First-principles data

Q: What does MACE-MPA-0 (machine-learned potential) give for CaScCu2Ga2 (space group P-3m1)?
A: The shear modulus (Hill average) is 34.76 GPa, the Young's modulus (Hill average) is 85.84 GPa, the elastic constant C11 is 136.9 GPa, the elastic constant C12 is 44.85 GPa, the elastic constant C13 is 23.88 GPa and the elastic constant C33 is 65.77 GPa.

Task: estimate the PET-OMAD-S (machine-learned potential) result for MgAg2SnTe4 (space group I-42m).
Answer: formation energy -0.25 eV per atom

Task: estimate the r²SCAN result for Ac2AsH2Br (space group P-3m1).
Answer: static dielectric constant 15.2

Task: estimate the GGA-PBEsol result for Tl4InBr3I2 (space group C2/m) (remark: without LO-TO splitting).
Answer: highest zone-center phonon 97 cm⁻¹

Q: What does r²SCAN-L give for HfZr5N6 (space group P-6m2)?
A: The density of states within about 0.4 eV of the Fermi level is 0.278 states/eV per atom.

Q: What does rev-vdW-DF2 give for tellurium disulfide (space group C2) (pressure: 4 GPa)?
A: The theoretical smallest direct gap is 0.625 eV.

Task: estimate the GGA-PBEsol result for strontium gallate (space group C2).
Answer: static dielectric constant 14.0
Measurements on SrGa2O4 (P21/c) find a static permittivity of 9.2 (ceramic, microwave frequency, sintered at 1275 C).

Task: estimate the HSE result for digallium pentatelluride (space group I4/m).
Answer: theoretical band gap 1.63 eV
In experiments on Ga2Te5 (I4/m), the smallest direct gap is 1.36 eV (film, optical absorption corrected for scattering).

Task: estimate the N12 result for Zr2Ag3Ge (space group Pmm2) (on the lattice of Zr2Zn3Ge).
Answer: theoretical band gap 0.00 eV

Q: What does HSE give for Ba4BiAsO8 (space group Cmmm) (-1.5% axial strain in the [100] direction)?
A: The lattice constant a is 5.755 Å, the lattice constant b is 13.53 Å, the lattice constant c is 5.946 Å, the density is 6.895 g/cm³, the mean distance to the nearest neighbour is 2.185 Å and the shortest distance from Bi to its first shell of neighbours is 2.294 Å.

Q: What does r²SCAN give for Be2SbN3 (space group Cmc21) (same cell size and shape as Be2PN3)?
A: The theoretical smallest direct gap is 2.904 eV.

Task: estimate the vdW-DF-cx result for RbK2TlCl4 (space group P2/m).
Answer: volume 32.9 Å³ per atom

Q: What does GGA-PBEsol give for Mg2Mn2S3Se (space group R3m) (remark: not the ground state)?
A: The magnetic moment is 1.25 μB per atom.

Task: estimate the LDA result for Sn2Ge5Si (space group P3m1) (remark: without LO-TO splitting).
Answer: highest zone-center phonon 380 cm⁻¹

Task: estimate the LDA result for Pd3In (space group Pm-3m) (-0.8% axial strain in the [110] direction).
Answer: theoretical band gap 0.00 eV

Q: What does GGA-PBEsol give for ordered AgAlSe0.5S1.5 (space group C2)?
A: The lowest optical phonon at the zone centre (negative if imaginary) is 26.61 cm⁻¹.